tetragonal zirconia, +1.5% (001) biaxial strain / r²SCAN+SOC / atomic volume 11.6 A^3/atom [expt.: unstrained ZrO2 (P42/nmc): volume 11.13 Å³/atom (diffraction)]
PdPtSi2Ti2 in Pmn21, orthorhombic / r²SCAN+rVV10 (remark: doubtful: it includes the strain energy of another functional's geometry) / formation energy from the elements -0.99 eV/atom
dhcp aluminum in P63/mmc, hexagonal / LDA / ρ 2.823 g/cc / ⟨dNN⟩ 2.819 Å / cell length a 2.819 Å / unit cell dimension c 9.224 Å / mean Al-site bond distance (CN = 12) 2.821 Å [expt.: Al (cubic, Fm-3m): density 2.7 g/cm³ (293 K)]
ScSb3Se2Te4 in Pm / PET-OMat-S+D3(BJ) (machine-learned potential) / atomic volume 29.1 A^3/atom
Al2InN3 in P3m1, trigonal / mBJ (remark: doubtful) / harmonic average of the effective mass of holes over crystal directions 0.758 m0
Co3CuNi4 in P2/m, monoclinic / revTPSS (remark: doubtful: it includes the strain energy of another functional's geometry) / formation energy from the elements 0.07 eV/atom
FeSi-type cobalt monosilicide, pressurized to 12 GPa / r2SCAN / melting temperature 2307 K [expt.: CoSi (P213) at ambient pressure: melting point 1690 K]
ordered Sn0.5Si0.5O2 in Cmmm, orthorhombic, pressurized to 6 GPa / PW91 / atomic volume 10.0 A^3/atom